DFT results

In experiments on CoCu2S4Sn (I-42m), the volume is 19.63 Å³/atom (diffraction). stannite-type CoCu2S4Sn was studied in PET-OMat-S (machine-learned potential) (remark: not the ground state), where its volume equals 19.8 Å³/atom.